CaFCl (P4/nmm): theory against experiment

Volume: calculated: DFT (PBE) 17.64 Å³/atom; DFT-LDA 15.79 Å³/atom; MACE-MPA-0 (machine-learned potential) 17.41 Å³/atom; optB88-vdW 17.25 Å³/atom; r2SCAN+D3(BJ) 16.85 Å³/atom | lab: 17.23 Å³/atom (diffraction)
Lattice constant a: calculated: DFT-LDA 3.78 Å | lab: 3.9 Å (PbFCl type); 3.894 Å (PbFCl type, single crystal, X-ray diffraction); 3.89 Å (X-ray diffraction)
Lattice constant c: calculated: DFT-LDA 6.631 Å | lab: 6.809 Å (PbFCl type); 6.81 Å (rorisite); 6.818 Å